Calculated properties

[DFT-PBEsol] rock-salt HfN (Fm-3m), at 3 GPa: lattice parameter a = 4.482 Å, D_calc = 14.20 g cm⁻³, mean distance to the closest neighbouring atom = 2.241 Å, shortest N–X distance (X in the first shell) = 2.241 Å, longest N–X distance (X = first-shell neighbor) = 2.241 Å, relative volume change = -1.016 % [experiment: HfN (Fm-3m) at ambient pressure: a = 4.525 Å; HfN (cubic, Fm-3m) at ambient pressure: density = 13.94 g/cm³ (theoretical density)]
[DFT-PBEsol] In3AlSb4 (Cm, no. 8), Cm configuration, 33% heteroatomic pairs: V/N = 33 Å³/atom
[DFT-PBEsol] Pd3Sn2Bi2 (Cm, no. 8), P = 9 GPa: electronic DOS in a window of about ±0.2 eV centered on the Fermi energy = 0.355 states/eV per atom
[DFT-PBE] Ba2SnGeS4, sheet (remark: doubtful): VBM depth below vacuum = 2.8 eV
[GFN1-xTB (tight binding)] GeSi3 (P2/m, no. 10), under uniaxial strain of -0.5% in the [100] direction: E(ε) − E(0) = 0.261 meV atom⁻¹, σ (uniaxial, tension positive) = -0.734 GPa
[DFT-PBE] simple cubic Sb (remark: doubtful): electronic DOS in a window of about ±0.2 eV centered on the Fermi energy = 0.503 states/eV per atom
[DFT-PBE] FeCoPtNi (Pmmm, no. 47), +1.6% isotropic strain within the (001) plane: net spin moment = 1.4 Bohr magnetons per atom [experiment: unstrained Fe0.25Co0.25Ni0.25Pt0.25 (alloy, Fm-3m): saturation moment per atom = 1.464 μB (magnetization isotherm at 50 K)]
[DFT-PBEsol] SrIn2As2 (P6_3/mmc, no. 194), under uniaxial strain of -2.4% in the [11-20] direction: E(ε) − E(0) = 4.161 meV atom⁻¹, σ (uniaxial, tension positive) = -1.971 GPa
[r2SCAN+rVV10+SOC] InS (P63/mmc): elastic stiffness c13 = 13.82 GPa, elastic stiffness c33 = 36.88 GPa, elastic stiffness c44 = 10.41 GPa, ν_VRH = 0.270
[DFT-PBEsol] cubic BaSnO3 (Pm-3m), started as R3m (remark: without LO-TO splitting): highest phonon wavenumber at q = 0 (without LO–TO splitting) = 605 1/cm [experiment: highest zone-centre phonon = 723 cm⁻¹ (cubic perovskite, single crystal, LO3 mode, flux-grown, far-IR spectroscopy)]
[RPBE] Rb4PBr (P-6m2, no. 187): calculated band gap = 0.2 eV
[DFT-PBE] AuCu3-type LuGa3, under uniaxial strain of +1.5% in the [111] direction: electronic DOS in a window of about ±0.2 eV centered on the Fermi energy = 0.380 states/eV per atom, avg. Fermi velocity vF = 7.941 10⁵ m/s, E(ε) − E(0) = 1.591 meV atom⁻¹, σ (uniaxial, tension positive) = 1.671 GPa
[PBE+D3(BJ)] TiVS4 (P-3m1, no. 164), -1.6% isotropic strain within the (0001) plane: perpendicular strain ε⊥ along the (0001) normal = 1.129 %
[DFT-PBEsol] ErCo3B2 (P6/mmm, no. 191): V/N = 10 Å³/atom [experiment: volume = 10.94 Å³/atom (diffraction)]
[DFT-PBEsol] Mg3CdCu4O8 (Pm): heat of formation = -1.3 eV atom⁻¹
[PET-MAD-S 1.6 (machine-learned potential)] InAl2 (P-3m1, no. 164): V/N = 19 Å³/atom
[rSCAN] FeCoGeSi (P2_1, no. 4), +1.5% isotropic strain within the (001) plane: largest local magnetic moment (spin contribution) = 1.083 Bohr magnetons, E(ε) − E(0) = 5.453 meV atom⁻¹, mean biaxial stress (tension positive) = 4.710 GPa
[revPBE] BaCaNb2O6 (P4/mmm, no. 123), -3% isotropic strain within the (001) plane: V/N = 13 Å³/atom
[SevenNet-l3i5 (machine-learned potential)] PbSi5Ge6 (P3m1): V/N = 24 Å³/atom
[PET-OMat-S (machine-learned potential)] ZrCoH2 (Cmmm): G_Hill = 67.78 GPa, modulus of elasticity (Hill average) = 177.2 GPa, ν_VRH = 0.307, isotropic aggregate VP = 5.829 km/s, aggregate shear-wave velocity VS = 3.075 km/s, ΘD (elastic) = 495.5 K
[DFT-PBE] fluorite-type PtAl2 (Fm-3m): heat of formation = -0.9 eV atom⁻¹ [experiment: formation enthalpy = -252 kJ/mol, or -0.8706 eV/atom (quoted from the de Boer and Pretorius compilations)]
[DFT-PBEsol] BiSbSeTe2, sheet (remark: doubtful): VBM depth below vacuum = 5.0 eV
[PET-MAD-S 1.6 (machine-learned potential)] B20 NiSi (P2_13, no. 198), +1.6% isotropic strain within the (001) plane: E(ε) − E(0) = 1.119 meV atom⁻¹, mean biaxial stress (tension positive) = 1.091 GPa
[RPBE] rhombohedral BiFeO3 (R3c, no. 161), -1.5% isotropic strain within the (0001) plane (remark: not the ground state): net spin moment = 0.8 Bohr magnetons per atom [experiment: BiFeO3 (perovskite): saturation moment per atom = 0.01 μB (in a saturating field, 5 K, weak ferromagnetism of canted antiferromagnet, epitaxial film, SQUID magnetometry)]
[DFT-PBEsol] Ta2WAl9 (Fmmm, no. 69): heat of formation = -0.2 eV atom⁻¹
[PET-OMat-S (machine-learned potential)] Cd6HgTe7 (R3m, no. 160), under uniaxial strain of -1.5% in the [0001] direction: E(ε) − E(0) = 1.140 meV atom⁻¹, σ (uniaxial, tension positive) = -0.687 GPa
[DFT-PBEsol] ZrSSe, sheet, +1% in-plane biaxial strain (remark: doubtful): electron affinity = 5.2 eV
[DFT (LDA)] CuAsH4 (Cmmm, no. 65): heat of formation = 0.3 eV atom⁻¹
[DFT-PBEsol] GaAl3O6 (R3, no. 146), +1.5% (11-20) biaxial strain, out-of-plane dimension fixed: calculated smallest valence-to-conduction band gap at the same k-point = 4.491 eV [experiment: GaAl3O6 (alloy, R-3c): band gap = 7.88 eV (film, XPS energy-loss onset)]
[DFT-PBE] TiNb3Co8 (P-4m2, no. 115), -1.5% isotropic strain within the (001) plane: V/N = 12 Å³/atom
[DFT-PBE] AuCrTe2 (P-3m1, no. 164), +1% isotropic strain within the (11-20) plane: electronic DOS in a window of about ±0.2 eV centered on the Fermi energy = 0.356 states/eV per atom, avg. Fermi velocity vF = 5.164 10⁵ m/s, spin polarization around the Fermi energy = 29.70 %, largest local magnetic moment (spin contribution) = 3.229 Bohr magnetons, E(ε) − E(0) = 1.064 meV atom⁻¹, mean biaxial stress (tension positive) = 0.715 GPa
[WC] alpha-GeTe (R3m, no. 160), +3% isotropic strain within the (0001) plane: calculated band gap = 0.4 eV [experiment: unstrained GeTe (R3m): optical gap = 0.8 eV (crystalline, approximate absorption edge, probably Burstein-shifted above the true gap)]